Simulation summary

We ran PBE on ordered Hf0.2Ti0.8N (No. 87) and found that its atomic volume is 10.1 Å^3/atom. When LuFeGaO4 (No. 8) is calculated with PBE, the atomic volume is 12.3 Å^3/atom. When SrHfO3 (No. 62) is calculated with SevenNet-l3i5 (machine-learned potential), the atomic volume is 13.9 Å^3/atom. We ran PBE on HfZrGe2O8 (Pm) and found that its atomic volume is 18.7 Å^3/atom. When VTiSi4 (No. 12) is calculated with r2SCAN, the atomic volume is 13.5 Å^3/atom. We ran PBEsol on ordered LiSe0.25S0.75 (No. 156) and found that its atomic volume is 16.5 Å^3/atom. We ran PBE+D3 on CsPbIClBr (Pmmm) and found that its atomic volume is 43.4 Å^3/atom. We ran SevenNet-0 (machine-learned potential) on ordered Mg0.5Zn0.5Ni2O4 (No. 82) and found that its atomic volume is 10.3 Å^3/atom. We ran LDA on ordered CdS0.5Se0.5 (No. 31) and found that its atomic volume is 25.5 Å^3/atom. When WSiC2 (No. 186) is calculated with SevenNet-l3i5 (machine-learned potential), the atomic volume is 11.5 Å^3/atom. When Ni2InSn (No. 225) is calculated with PBE, the atomic volume is 15.9 Å^3/atom. When ordered Na0.5Li0.5Ta0.5Nb0.5O3 (No. 146) is calculated with PBE, the atomic volume is 11.7 Å^3/atom. We ran PBE on Ti3VO8 (No. 8) and found that its atomic volume is 12.1 Å^3/atom. We ran MACE-MPA-0 (machine-learned potential) on AlGa2P3 (Cmc21) and found that its atomic volume is 21.0 Å^3/atom. When ordered Zr0.25Ti0.75O2 (No. 1) is calculated with MACE-MPA-0+D3(BJ) (machine-learned potential) (remark: doubtful: the cells may differ in a second way, such as a distortion that only some of them made, so their differences needn't come from the stated change), the atomic volume is 12.4 Å^3/atom. We ran SevenNet-l3i5 (machine-learned potential) on polar orthorhombic ZrO2 and found that its atomic volume is 11.8 Å^3/atom. In the lab, it shows a volume of 11.28 Å³/atom (diffraction).